Simulation summary

Calculations on Nb2OsB2 in P4/mnc with PBE yield a total magnetic moment per atom of 0.00 μB/atom.
Calculations on Ti2P in P-62m with r²SCAN yield a total magnetic moment per atom of 0.00 μB/atom.
Calculations on Y3Ni2Ge3Si in Amm2 with r²SCAN yield a total magnetic moment per atom of 0.00 μB/atom.
Calculations on RbTiCl4 in Cmc21 with r2SCAN+U+rVV10 yield a total magnetic moment per atom of 0.00 μB/atom.
Calculations on TiTaNb in Pnma with r²SCAN yield a total magnetic moment per atom of 0.00 μB/atom.
With PBEsol, we obtain for Cu2Fe2TeS3 in C2 a total magnetic moment per atom of 0.00 μB/atom.
Calculations on CsLiPbTe2 in I-4m2 with r²SCAN yield a total magnetic moment per atom of 0.00 μB/atom.
Calculations on ThAsO in P4/nmm with PBE yield a total magnetic moment per atom of 0.00 μB/atom.
With r²SCAN, we obtain for Co5Ni3B7 in Imm2 a total magnetic moment per atom of 0.00 μB/atom.
With r²SCAN, we obtain for CaMgScF7 in Imma a total magnetic moment per atom of 0.00 μB/atom.
Calculations on EuSiO3 in Pm-3m with r²SCAN yield a total magnetic moment per atom of 1.39 μB/atom.
With r2SCAN+rVV10, we obtain for CsK4CuSb2 in R-3m a total magnetic moment per atom of 0.00 μB/atom.
Calculations on Mn2SeS in R3m with r²SCAN yield a total magnetic moment per atom of 0.00 μB/atom.
With r2SCAN+U, we obtain for LiFeO2 in C2/m a total magnetic moment per atom of 0.00 μB/atom.
With r²SCAN, we obtain for KNa4CuO3 in P4mm a total magnetic moment per atom of 0.00 μB/atom.
With r²SCAN, we obtain for NaTl2CuCl5 in C2/c a total magnetic moment per atom of 0.11 μB/atom.
With r²SCAN, we obtain for Li5Mn2CoP2H4 in Fmmm a total magnetic moment per atom of 0.00 μB/atom.
With r²SCAN, we obtain for Y3PS3 in R3c a total magnetic moment per atom of 0.00 μB/atom.
With PBE, we obtain for CoWO2F4 in C2 a total magnetic moment per atom of 0.38 μB/atom.
Calculations on Sr2RhOsO6 in I4/m with r²SCAN yield a total magnetic moment per atom of 0.30 μB/atom.
With PBE, we obtain for HfVSi in I4/mmm a total magnetic moment per atom of 0.00 μB/atom.
With r²SCAN, we obtain for TaVO5 in P4/n a total magnetic moment per atom of 0.00 μB/atom.
Calculations on Ac3O4(N3) in R-3m with r2SCANh yield a total magnetic moment per atom of 0.00 μB/atom.
With r2SCAN+U, we obtain for spinel MnCr2O4 a total magnetic moment per atom of 0.14 μB/atom. In the lab, MnCr2O4 (Fd-3m) shows a net moment of 0.157 μB/atom (roughly, in a non-collinear spiral order, at 5 K, from magnetisation curves, on a powder).
With r²SCAN, we obtain for Zr4GeSi in P4/nmm a total magnetic moment per atom of 0.00 μB/atom.
With r2SCAN+rVV10, we obtain for Si2O3(OH)2 in Ccc2 a total magnetic moment per atom of 0.00 μB/atom.
Calculations on CsLuO2 in P3121 with r²SCAN yield a total magnetic moment per atom of 0.00 μB/atom.
Calculations on CrRe3B2 in Fmm2 with r²SCAN yield a total magnetic moment per atom of 0.12 μB/atom.
Calculations on Cs3AcCl6 in R-3 with PBE yield a total magnetic moment per atom of 0.00 μB/atom.
Calculations on Na2GeSe3 in P21/c with r2SCAN+rVV10 yield a total magnetic moment per atom of 0.00 μB/atom.
With r²SCAN, we obtain for Na11Pd2Au7 in C2/m a total magnetic moment per atom of 0.00 μB/atom.
Calculations on MnIr2Se4 in Fd-3m with r2SCAN+rVV10 yield a total magnetic moment per atom of 0.00 μB/atom.